[GGA-PBE] trigonal B3P2Sb [P3m1, trigonal], neutral Sb_i center, 24-atom cell, from the pure elements: defect formation energy = 7.45 eV
[PW91] orthorhombic Nb3TiO8 [Cmmm, orthorhombic], (010) surface, 3.5 Å film: work function = 5.13 eV
[HSE] rhombohedral arsenic selenide [R-3m, rhombohedral], ultrathin sheet, 1 layer: theoretical band gap = 1.24 eV; vs observed: bulk As2Se3 (amorphous): optical gap = 1.73 eV (300 K, bulk glass)
[GGA-PBEsol] monoclinic SnSi5Ge6 [Cm, monoclinic], neutral V_Ge center (site 4 of 6), 36-atom cell (remark: doubtful): net spin moment of the cell = 0.111 μB, largest spin moment on one atom = 0.014 μB
[GGA-PBE] monoclinic W3Ge2Si4 [C2/m, monoclinic], (010) surface, 9.1 Å film: work function = 4.22 eV
[r²SCAN] orthorhombic RuCo3Ni2 [Pmmm, orthorhombic], (110) surface, 8.1 Å film (remark: doubtful: it includes the strain energy of another functional's geometry): surface energy = 2.16 J/m2
[DFT-LDA] HfS3 [P21/m], sheet, 2 layers: hole mass (harmonic mean over directions) = 0.458 m_e
[DFT-LDA] MoO3, sheet: electron affinity = 7.31 eV
[PBE+D3(BJ)] monoclinic germanium phosphide [C2/m, monoclinic], ultrathin sheet, 2 layers: ionization energy = 4.92 eV
[AM05] cubic lithium tetrafluoroaluminate [P-43m, cubic], (110) surface, 11.7 Å film (remark: doubtful): work function = 9.66 eV
[r²SCAN] tetragonal Sc2CN [P4/mmm, tetragonal], (110) surface, 6.9 Å film: density of states within about 0.2 eV of the Fermi level = 0.501 states/eV per atom
[GGA-PBE] Sc4AlN5 [C2/m] (remark: doubtful: the gap is so narrow that the bands may be inverted): hole mass (harmonic mean over directions) = 0.389 m_e
[PBE+D3(BJ)] rhombohedral gallium(II) sulfide [R-3m, rhombohedral], neutral F_i center, under +2.4% of biaxial strain in the (0001) plane, 64-atom cell: largest shift of a host atom = 0.733 Å
[PBE+D3(BJ)] tetragonal copper mercury iodide [P-42m, tetragonal]: energy of formation = -0.41 eV/atom
[GGA-PBEsol] orthorhombic Al2SiO5 [Cmcm, orthorhombic], neutral Al_Si center, 48-atom cell (remark: doubtful: the moment doesn't fit the electron count, so bands are partly filled on this k-mesh): net spin moment of the cell = 0.791 μB, largest spin moment on one atom = 0.155 μB
[HSE06@PBE] wurtzite SiGe [P63mc], (11-20) surface, 5.9 Å film, hydrogen-capped: theoretical band gap = 2.85 eV; vs observed: Si0.5Ge0.5 (alloy, amorphous): optical gap = 1.45 eV (film, hydrogenated a-Si,Ge:H, about 50 at.% Ge, glow discharge, Tauc plot)
[GGA-PBE] TiMoFe2 [P4/mmm]: lattice constant a = 2.956 Å, lattice constant c = 6.091 Å, density = 7.974 g/cm³, mean distance to the nearest neighbour = 2.580 Å, shortest distance between two atoms = 2.575 Å
[GGA-PBE] trigonal nickel(II) sulfide [P-3m1, trigonal], neutral N_i center, 36-atom cell: density of states within about 0.4 eV of the Fermi level = 0.750 states/eV per atom
[PET-OMAD-S (machine-learned potential)] orthorhombic Mg6SiSnGe [Imm2, orthorhombic]: bulk modulus = 47 GPa
[vdW-DF-cx] monoclinic WMoS2Se2 [Pm, monoclinic], ultrathin sheet, 3 layers (remark: doubtful): ionization energy = 5.88 eV
[PET-OMat-S+D3(BJ) (machine-learned potential)] rhombohedral Ga5AlAs6 [R3, rhombohedral], neutral As_Ga center (site 1 of 3), 24-atom cell, from the pure elements: defect formation energy = 2.00 eV
[GGA-PBEsol] cubic Y3BiCl12 [Im-3m, cubic]: energy of formation = -1.95 eV/atom
[GGA-PBEsol] chalcopyrite CuInS2 [I-42d], Sn substituting for In, 1 in 8: theoretical gap between filled and empty levels = 0.000 eV
[HSE06@PBE] trigonal ordered Cd0.25Zn0.75O [P3m1, trigonal]: theoretical widest gap near the Fermi level = 1.745 eV, theoretical gap between filled and empty levels = 1.745 eV; vs observed: Cd0.25Zn0.75O (alloy, P63mc): band gap = 2.46 eV (film, near-band-edge luminescence)
[r²SCAN] D023 zirconium trialuminide, neutral Zr_Al center (site 1 of 3), 40-atom cell, Al-rich: defect formation energy = 4.08 eV
[SCAN] rhombohedral CdBe3SSe3 [R3m, rhombohedral], neutral V_Cd center, 32-atom cell (remark: doubtful): net spin moment of the cell = 1.959 μB
[GGA-PBEsol] rhombohedral GaAlO3 [R3, rhombohedral], Cl_O center (site 2 of 2), 1 in 24: lattice constant a = 4.986 Å, lattice constant c = 14.17 Å, mean distance from the doped site to its 4 nearest neighbours = 2.415 Å, change in volume per atom = 5.038 %
[r²SCAN] wurtzite silver bromide: lattice constant a = 4.447 Å, lattice constant c = 7.115 Å
[GGA-PBE] wurtzite indium phosphide, (10-10) surface, 3.6 Å film: electron affinity = 3.38 eV; vs observed: InP (zincblende, F-43m): electron affinity = 4.35 eV (300 K)
[GGA-PBEsol] willemite-II silicon nitride [I-43d, cubic], neutral V_N center, 28-atom cell: net spin moment of the cell = 0.999 μB, largest spin moment on one atom = 0.092 μB
[HSEsol] Sb2STe2 [P3m1]: theoretical gap between filled and empty levels = 0.102 eV
[rev-vdW-DF2] orthorhombic molybdenum tetraboride [Immm, orthorhombic], (110) surface, 10.2 Å film (remark: doubtful: it includes the strain energy of another functional's geometry): surface energy = 2.31 J/m2